Formula & Symmetry & System & Theory & Remark & Result & experimental value \\
\hline
indium gallium aluminum nitride (In$_{2}$Ga$_{3}$AlN$_{6}$) & P3m1 & neutral N-site vacancy ($\mathrm{V_{N}}$) (site 1 of 6), 48-atom supercell & r²SCAN+rVV10 & - & calculated largest spacing between adjacent energy levels near the Fermi level 0.868 eV; calculated electronic gap between occupied and empty levels 0.000 eV & - \\
Ge$_{2}$N$_{4}$Sn & Pm & - & HSE06@PBE & - & calculated largest spacing between adjacent energy levels near the Fermi level 2.117 eV; calculated electronic gap between occupied and empty levels 2.117 eV & - \\
ordered In$_{0.5}$Al$_{0.5}$N & P3m1 & - & DFT (r2SCAN) & - & calculated largest spacing between adjacent energy levels near the Fermi level 1.380 eV; calculated electronic gap between occupied and empty levels 1.380 eV & In0.5Al0.5N (alloy, wurtzite, P63mc): optical gap 2.56 eV (film, sputtered on sapphire, degenerate n-type 10^20-10^21 cm-3, Burstein-Moss shifted) \\
SiSn & F-43m & - & hybrid DFT (HSE06) & - & calculated largest spacing between adjacent energy levels near the Fermi level 1.116 eV; calculated electronic gap between occupied and empty levels 1.116 eV & - \\
orthorhombic lanthanum dititanate & Cmc2$_{1}$ & - & r²SCAN0 & - & calculated largest spacing between adjacent energy levels near the Fermi level 5.471 eV; calculated electronic gap between occupied and empty levels 5.471 eV & La2Ti2O7 (P21): optical gap 4.0 eV \\
Cd3S2Se & Cm & neutral Se vacancy (site 2 of 2), 36-atom cell & HSE03 & - & calculated largest spacing between adjacent energy levels near the Fermi level 2.304 eV; calculated electronic gap between occupied and empty levels 2.304 eV & - \\
BBe$_{2}$CsF$_{2}$O$_{3}$ & R32 & - & HSE06@PBE & - & calculated largest spacing between adjacent energy levels near the Fermi level 7.911 eV; calculated electronic gap between occupied and empty levels 7.911 eV & optical gap 8.23 eV (UV absorption edge) \\
rhombohedral antimony tritelluride & R$\bar{3}$m & Mg-for-Sb substitution ($\mathrm{Mg_{Sb}}$), 1-in-14 replacement & rev-vdW-DF2 & - & calculated largest spacing between adjacent energy levels near the Fermi level 0.278 eV; calculated electronic gap between occupied and empty levels 0.000 eV & undoped Sb2Te3 (R-3m): band gap 0.3 eV (300 K) \\
rock salt lithium chloride & - & neutral Li self-interstitial ($\mathrm{Li_{i}}$), 54-atom supercell & vdW-DF & - & calculated largest spacing between adjacent energy levels near the Fermi level 6.231 eV; calculated electronic gap between occupied and empty levels 0.000 eV & undoped LiCl (rock-salt, Fm-3m): band gap 9.5 eV (approximate) \\
GeSiO4 & Cmmm & under +2% of biaxial strain in the (001) plane ({001} on the underlying tetragonal axes) & DFT-PBEsol & - & calculated largest spacing between adjacent energy levels near the Fermi level 2.835 eV; calculated electronic gap between occupied and empty levels 2.835 eV & - \\
fluorite-type barium fluoride & - & - & HSE06@PBE & - & calculated largest spacing between adjacent energy levels near the Fermi level 8.855 eV; calculated electronic gap between occupied and empty levels 8.855 eV & band gap 11.0 eV (cubic fluorite) \\
Ba2YTaO6 & Fm-3m & - & DFT-PBE & - & calculated largest spacing between adjacent energy levels near the Fermi level 3.378 eV; calculated electronic gap between occupied and empty levels 3.378 eV & band gap 4.6 eV (powder, diffuse reflectance) \\
ordered Mg$_{0.5}$Zn$_{0.5}$O & P3m1 & neutral O-site vacancy ($\mathrm{V_{O}}$) (next to 1 Mg and 3 Zn), biaxial ε$_{∥}$ = +1.5% on (0001), 36 atoms/cell & HSE06@PBE & - & calculated largest spacing between adjacent energy levels near the Fermi level 3.061 eV; calculated electronic gap between occupied and empty levels 3.061 eV & Mg0.5Zn0.5O (alloy, P63mc): band gap 4.5 eV (film) \\
Ge$_{3}$Si$_{2}$Sn & Cm & - & optB88-vdW & - & calculated largest spacing between adjacent energy levels near the Fermi level 0.391 eV; calculated electronic gap between occupied and empty levels 0.391 eV & - \\
ordered ZnS$_{0.25}$Se$_{0.25}$Te$_{0.5}$ & P3m1 & neutral Te-site vacancy ($\mathrm{V_{Te}}$) (site 1 of 2), 32-atom supercell & HSE06@PBE & - & calculated largest spacing between adjacent energy levels near the Fermi level 1.377 eV; calculated electronic gap between occupied and empty levels 1.377 eV & - \\
rhombohedral bismuth triselenide & - & P-for-Se substitution ($\mathrm{P_{Se}}$) (3-fold site), dopant: P, 4.76% & HSE06+D4 & doubtful: the moment doesn't fit the electron count, so bands are partly filled on this k-mesh & calculated largest spacing between adjacent energy levels near the Fermi level 0.373 eV; calculated electronic gap between occupied and empty levels 0.000 eV; cell spin magnetic moment 0.750 μB; highest spin magnetic moment among all atomic sites 0.173 μB & undoped Bi2Se3 (tetradymite type, R-3m): band gap 0.28 eV \\
MoSSe & - & As substituting for S in a sheet, 8.33% As & DFT-PBEsol & - & calculated largest spacing between adjacent energy levels near the Fermi level 1.593 eV; calculated electronic gap between occupied and empty levels 0.000 eV & - \\
AlN (aluminum nitride) & - & neutral H in an interstitial position ($\mathrm{H_{i}}$), 48-atom supercell & HSE06@PBE & - & calculated largest spacing between adjacent energy levels near the Fermi level 2.434 eV; calculated electronic gap between occupied and empty levels 2.172 eV; cell spin magnetic moment 1 μB; highest spin magnetic moment among all atomic sites 0.186 μB & undoped AlN (wurtzite, P63mc): band gap 6.28 eV (300 K) \\
ordered ZnS$_{0.5}$Se$_{0.5}$ & P$\bar{4}$m2 & neutral S-site vacancy ($\mathrm{V_{S}}$), 32-atom supercell & HSE06@PBE & - & calculated largest spacing between adjacent energy levels near the Fermi level 2.794 eV; calculated electronic gap between occupied and empty levels 2.794 eV & - \\
ordered Hf$_{0.5}$Zr$_{0.5}$O$_{2}$ & P$\bar{4}$m2 & N-for-O substitution ($\mathrm{N_{O}}$) (next to 2 Hf), 6.25% N-doped, under -1% (001) epitaxial strain & HSE06@PBE & - & calculated largest spacing between adjacent energy levels near the Fermi level 3.720 eV; calculated electronic gap between occupied and empty levels 1.444 eV; cell spin magnetic moment 1 μB; highest spin magnetic moment among all atomic sites 0.217 μB & - \\
rutile-type silicon dioxide & - & F-for-O substitution ($\mathrm{F_{O}}$), dopant: F, 25% & PBEsol0 & - & calculated largest spacing between adjacent energy levels near the Fermi level 2.376 eV; calculated electronic gap between occupied and empty levels 0.000 eV & undoped SiO2 (P42/mnm): optical gap 8.75 eV (single crystal, 290 K, optical absorption threshold) \\
cadmium platinum fluoride (CdPtF$_{6}$) & R$\bar{3}$ & neutral Cd-site vacancy ($\mathrm{V_{Cd}}$), 32-atom supercell & DFT (r2SCAN) & - & calculated largest spacing between adjacent energy levels near the Fermi level 2.204 eV; calculated electronic gap between occupied and empty levels 0.000 eV & - \\
2H-SiC & P63mc & neutral Si-on-C antisite, 36-atom cell & HSE06@PBE & - & calculated largest spacing between adjacent energy levels near the Fermi level 2.439 eV; calculated electronic gap between occupied and empty levels 2.439 eV & undoped SiC (2H, P63mc): band gap 3.2 eV \\
rubidium calcium tin chloride (Rb$_{2}$CaSnCl$_{6}$) & R3 & Ba-for-Rb substitution ($\mathrm{Ba_{Rb}}$) (site 1 of 2), 1-in-6 replacement & DFT-PBEsol & - & calculated largest spacing between adjacent energy levels near the Fermi level 2.507 eV; calculated electronic gap between occupied and empty levels 0.938 eV & - \\